First-principles data

## Cs2Po5 in #12, (001) surface plane, 15.9 Å thick film
HSE06 results
calculated VBM–CBM gap: 0.5 eV

## ZnNa2PH in #11
r2SCAN results
calculated VBM–CBM gap: 1.9 eV

## Ge2STe in #160, (11-20) surface plane, 4.0 Å thick film
revTPSS results
calculated VBM–CBM gap: 1.0 eV

## CsBC2F8 in #11, (010) surface plane, 11.3 Å thick film
HSE06 results
calculated VBM–CBM gap: 7.6 eV

## NbTlOBr4 in #5
HSEsol results
calculated VBM–CBM gap: 1.7 eV

## scheelite-type yttrium orthovanadate in #88
sX-LDA results
calculated VBM–CBM gap: 4.5 eV
experiment: YVO4 (I41/amd): band gap = 3.7 eV (host lattice of activated phosphor)

## Sn in P63/mmc, (0001) surface, 22.7 Å film, hydrogen-capped
r2SCAN+D3(BJ) results
calculated VBM–CBM gap: 0.0 eV
experiment: bulk Sn (α, Fd-3m): band gap = 0.0 eV (0 K)

## Ag4Au5 in #139, (100) surface plane, 17.3 Å thick film
HSE06 results
calculated VBM–CBM gap: 0.0 eV

## RuAl2 in Fddd, (010) surface, 10.0 Å film
HSE03 results
calculated VBM–CBM gap: 0.0 eV
experiment: bulk RuAl2 (Fddd): band gap = 0.3 eV (polycrystal, 95% dense, Arrhenius fit of resistivity above 500 K)

## EuMg2, (10-10) thin film, thickness ≈ 11 Å
r2SCAN results
calculated VBM–CBM gap: 0.0 eV

## ScAsO3 in #160
r2SCAN results
calculated VBM–CBM gap: 4.6 eV

## Mg5Y in R32, (10-10) surface, 9.6 Å film
HSE06 results
calculated VBM–CBM gap: 0.0 eV

## Ti4CP2N in P-3m1, (11-20) surface, 4.7 Å film
HSEsol results
calculated VBM–CBM gap: 0.0 eV

## SnZrTe4 in #10
LDA results
calculated VBM–CBM gap: 0.0 eV

## ZnPdMg3, (110) thin film, film thickness ~9 Å, plane indexed on the ordered lattice
HSE06 results
calculated VBM–CBM gap: 0.0 eV

## Ag2B2TeSe3 in #1
HSE06 results
calculated VBM–CBM gap: 2.2 eV

## ZnAg2F5 in #63
HSE06 results
calculated VBM–CBM gap: 0.0 eV

## AgIn8 in I4/mmm
HSE06 results
calculated VBM–CBM gap: 0.0 eV

## GaHg2CsSe4 in #23, (001) surface plane, 4.6 Å thick film
HISS results
calculated VBM–CBM gap: 3.5 eV

## Ca6AgGa5 in Cmmm, (010) surface, 23.0 Å film
HSEsol results
calculated VBM–CBM gap: 0.0 eV

## CdPbOCl2 in #14
r2SCAN results
calculated VBM–CBM gap: 3.8 eV

## GaIn3As3P in #123
HSE06 results
calculated VBM–CBM gap: 0.0 eV

## Mg3CdTe4 in #25
HSE06 results
calculated VBM–CBM gap: 2.7 eV
experiment: Mg3CdTe4 (alloy, F-43m): band gap = 2.8 eV (film)

## Ag2Te3 in Immm, (010) surface, 13.0 Å film
MS-PBEl results
calculated VBM–CBM gap: 0.0 eV